Simulation summary

TaCo₂Al intermetallic [P4/mmm] by PET-OMat-S (machine-learned potential) → mean atomic volume 12.9 Å³ per atom
In3GaN2SbAs [Cm] by HSE12s → mean atomic volume 20.8 Å³ per atom
In4TeSeS2 [Cm] by rVV10 → mean atomic volume 31.2 Å³ per atom
zinc blende magnesium sulfide by CHGNet 0.3.0 (machine-learned potential) → mean atomic volume 23.1 Å³ per atom; vs experimental value: MgS (Fm-3m): volume 17.61 Å³/atom (diffraction)
MoVTe₄ (molybdenum vanadium telluride) [P6̄m2] by r2SCAN+rVV10 → mean atomic volume 25.9 Å³ per atom
Ga₂S₂Te [I4₁md], -3% uniaxial strain along [100] by PBEsol → mean atomic volume 24.8 Å³ per atom
ScSbNi2O6 [R3] by r2SCAN (remark: not the ground state) → mean atomic volume 10.8 Å³ per atom
GaAl₆Sb₃As₄ [C2/m] by r2SCAN → mean atomic volume 20.6 Å³ per atom
NaBiZr2O6 [Imm2] by SCAN+rVV10 → mean atomic volume 13.3 Å³ per atom
YCdCu [I4mm] by r2SCAN+SOC → mean atomic volume 20.7 Å³ per atom
LuTiGe (lutetium titanium germanide) [P4/nmm] by r2SCAN → mean atomic volume 19.8 Å³ per atom
LaNi₂P₂ (lanthanum nickel phosphide) [I4/mmm], at 7.5 GPa by optB88-vdW → mean atomic volume 15.0 Å³ per atom; vs experimental value: LaNi2P2 (I4/mmm) at ambient pressure: volume 15.47 Å³/atom (diffraction)
Na₂Te₅ (sodium telluride) [C2/m] by r2SCAN → mean atomic volume 34.3 Å³ per atom
Hg5SSe4 [R3m] by PET-OMAD-S (machine-learned potential) → mean atomic volume 28.1 Å³ per atom
CuCNSe [R3m] by PET-OMAD-S (machine-learned potential) → mean atomic volume 19.1 Å³ per atom
TlCdRhCl₆ (thallium cadmium rhodium chloride) [P312] by HSE06 → mean atomic volume 29.3 Å³ per atom